First-principles data

LiSrP [P63/mmc] by hybrid DFT (HSE06) → computed E_gap 2.06 eV
NbSe (10-11) surface [P-6m2] by r2SCAN+rVV10 → surface energy 0.92 J/m2
CaAlSiO4F [C2/c] by TASK → computed TASK band gap indirectness (E_dir − E_g) 0.00 eV
cation-ordered rock-salt Li3NbO4 by DD-RSH-CAM with spin-orbit coupling → computed lowest direct band-to-band transition energy minus band gap in DD-RSH-CAM 0.00 eV
BaCaTi2O6 [Amm2], (010) surface by the study of adsorption in HSE06 (starting from r2SCAN's structures) → energy of hydrogen adsorption with the Heyd–Scuseria–Ernzerhof (HSE06) functional 0.55 eV
BaPd3Sn2 [P6mm], (11-21) surface by DFT (r2SCAN) → surface energy 0.67 J/m2
Tc2P3 [C2/m] by DFT (r2SCAN) → elongation of the equilibrium morphology 1.08, Wulff shape flatness 1.087, percentage of total facet area from the dominant form in the equilibrium morphology 30 %, area-weighted mean surface energy from the Wulff construction 1.36 J/m2, formation energy at a particle size of 5 nm -0.438 eV atom⁻¹, Wadell sphericity of the Wulff polyhedron 0.92
Ca2PdGe3 [P6/mmm] by DFT (r2SCAN) → rigidity modulus 42 GPa, Young's modulus E 105 GPa
Ca2V2O7 [P-1] by DFT (r2SCAN) → computed E_gap 3.23 eV [experiment: band gap = 2.67 eV (powder, UV-visible absorption edge)]
ScMoO4 [P-1] by hybrid DFT (HSE06) → computed minimum direct energy gap 1.92 eV
HeV12Mo24C24 [R-3], spin polarisation off by DFT (r2SCAN) → E_f -0.22 eV atom⁻¹
Lu17Al6WO36 [P1] by DFT (r2SCAN) → rigidity modulus 78 GPa, Young's modulus E 204 GPa
orthorhombic Gd2TiO5 by hybrid DFT (HSE06) (remark: the magnetic order is undecided) → maximum on-site magnetic moment 6.89 Bohr magnetons, magnetic polarization J 0.00 T, E(lowest non-FM order) − E(FM) -2 meV per magnetic atom
LiTl5O8 [F-43m] by hybrid DFT (HSE06) → magnetic moment per atom 0.00 Bohr magnetons per atom
Sr2PdBe [R3m] by r2SCAN+rVV10 → E_f -0.27 eV atom⁻¹
Ti3Co2 [P4/mmm] by DFT (r2SCAN) → rigidity modulus 78 GPa, Young's modulus E 199 GPa